According to DFT-r2SCAN, the TiVAs (100) surface (#129) (8.9-Å-thick slab) has a surface energy of 2.09 J/m².
According to r²SCAN+D3(BJ), a neutral Sc vacancy (site 2 of 4) in Sc5Al3N8 (P-4) (32-atom cell) has a net spin moment of the cell of 1 μB and a largest spin moment on one atom of 0.184 μB.
According to HSE12s, InSiS3 (#162) has a calculated smallest direct gap of 3.017 eV.
At the DFT-HSE06 level, the neutral F interstitial in LaIrSbO6 (#149) (27-atom supercell, elemental reference states) (remark: doubtful: it includes the strain energy of another functional's geometry) shows a defect formation energy of -0.79 eV.
According to DFT-r2SCAN, Ge substituting for Ga in Y2Co2Ga (C2/m) (1 in 6) has a density of states within about 0.4 eV of the Fermi level of 0.717 states/eV per atom, a spin polarisation near the Fermi level of -24.83 % and a largest spin moment on one atom of 1.271 μB.
According to DFT-r2SCAN, the SrSi2-type barium disilicide (001) surface (15.0-Å-thick slab) has a surface energy of 0.79 J/m².
At the DFT-PBEsol level, a neutral Ag antisite on the Rh site in Rh2AgSe4 (#141) (28-atom supercell, elemental reference states) shows a defect formation energy of 1.74 eV.
At the MACE-MPA-0 (machine-learned potential) level, the (001) surface of Co5Pt2 (C2/m) (17.1 Å film) shows a surface energy of 2.18 J/m².
According to DFT-HSE06, the (010) surface of Ca2MnO4 (dicalcium manganate) (#55) (4.6-Å-thick slab) has an electron affinity of 2.50 eV.
At the rMS-RPBEl level, a neutral Co vacancy in TiCoAl (I4mm) (27-atom cell, from the pure elements) (remark: doubtful: it includes the strain energy of another functional's geometry) shows a defect formation energy of 1.38 eV.
According to DFT-r2SCAN, the neutral H interstitial in TaNb7N5 (#38) (26-atom supercell, elemental reference states) has a defect formation energy of -0.24 eV.
At the DFT-PBEsol level, a neutral native Ra interstitial in RaCoTeO6 (#149) (27-atom simulation cell) shows a density of states within about 0.4 eV of the Fermi level of 0.446 states/eV per atom, a spin polarisation near the Fermi level of -35.21 %, a net spin moment of the cell of 1.004 μB and a largest spin moment on one atom of 0.260 μB.
At the PBEsol+D3(BJ) level, a neutral Zn vacancy (site 2 of 3) in MgZn5O6 (P2) (24-atom cell, from the pure elements) (remark: doubtful: it includes the strain energy of another functional's geometry) shows a defect formation energy of 6.21 eV.
At the DFT-PBEsol level, the HfPd2Au6 (100) surface (#12) (11.7-Å-thick slab) shows a density of states within about 0.2 eV of the Fermi level of 0.446 states/eV per atom.
According to PBEsol+DMFT, a 2D form of Ni5SnSe2 (#139) (2-layer-thick film) has a largest lasting moment of a d shell in the paramagnet of 0.106 μB, a largest instantaneous moment of a d shell of 1.021 μB and a mass enhancement of the quasiparticles of 1.425.
At the SevenNet-l3i5+D3(BJ) (machine-learned potential) level, O-site Se (site 4 of 4) in La2ZnO4 (#2) (substituted fraction x = 1/16) shows a substitution energy of 2.36 eV.
According to DFT-PBEsol, TaNbCo4Ga2 (#123) has an energy of mixing from TaCo2Ga and NbCo2Ga in the Fm-3m structure of -0.397 meV/atom.
At the DD-RSH-CAM level, La-site Cd in monoclinic lanthanum niobate (substituted fraction x = 1/4) shows a calculated widest gap near the Fermi level of 4.933 eV, a calculated gap between filled and empty levels of 0.681 eV, a net spin moment of the cell of 1 μB and a largest spin moment on one atom of 0.343 μB. When undoped LaNbO4 (monoclinic fergusonite, C2/c) is measured, the band gap is 4.35 eV (powder, UV-vis diffuse reflectance).
At the DFT-PBEsol level, a neutral Cl vacancy defect in Cs2TeCl4I2 (#139) (36-atom supercell, elemental reference states) shows a defect formation energy of 1.92 eV.
According to GFN1-xTB (tight binding), SnC6Si (I-4) has a transverse speed of sound in a polycrystal of 5.623 km/s and an elastic Debye temperature of 913.1 K.
According to mBEEF, Y-site Hf (next to 2 Pt, 1 S and 3 Se) in Y4PtSe2S (#10) (substituted fraction x = 1/16) has a density of states within about 0.4 eV of the Fermi level of 0.520 states/eV per atom.
At the DFT-r2SCAN level, Sr3Al2Sn2 (#71) shows a calculated band gap of 0.00 eV.
At the AM05 level, W4Al3InO16 (P-1) (remark: doubtful: it includes the strain energy of another functional's geometry) shows an energy of formation of -2.20 eV per atom.
At the DFT-r2SCAN level, the MgLaCuP2 (11-20) surface (#156) (4.1-Å-thick slab) shows a surface energy of 0.90 J/m².